First-principles data

Co2 Ge2 Pd1 Pt1 in P3m1; DFT-PBEsol; volume: 13.3 A^3/atom
O1 Pb1 Sn1 Sr2 in P4/mmm; DFT-PBEsol; volume: 25.7 A^3/atom
Cr1 Ni6 Y1 in P4/mmm; DFT-PBEsol; volume: 12.1 A^3/atom
CoCN2 in P63/mmc; hybrid DFT (HSE06); volume: 8.8 A^3/atom
Ag1 Ga2 Mn1 Te4 in I-42m; PET-OMat-S (machine-learned potential); volume: 31.8 A^3/atom
CsRb2Ag3As2 in R-3m, -4.5% biaxial strain in the (0001) plane; DFT-PBEsol; volume: 28.1 A^3/atom
ordered In0.5Ga0.5Te in I222; PET-MAD-S 1.6 (machine-learned potential); volume: 31.0 A^3/atom
Hg2 Pb3 S6 Sn1 in P3m1; hybrid DFT (HSE06); volume: 24.2 A^3/atom
C22H17N in C2; PET-OMAD-S+D3(BJ) (machine-learned potential); volume: 9.0 A^3/atom; vs expt.: volume = 9.67 Å³/atom (133 K, diffraction)
open-framework Si (Si24) in Cmcm, uniaxial strain ε = +1.6% along [001]; MS0; volume: 21.9 A^3/atom; vs expt.: unstrained Si (Fd-3m): volume = 20.02 Å³/atom (300 K, diffraction)
GaAl2Sb3 in P3m1, P3m1 order with 33% unlike pairs; PET-OMat-S (machine-learned potential); volume: 30.2 A^3/atom
cubic GeSe; DFT-PBEsol; volume: 21.5 A^3/atom; vs expt.: GeSe (Pnma): volume = 22.91 Å³/atom (diffraction)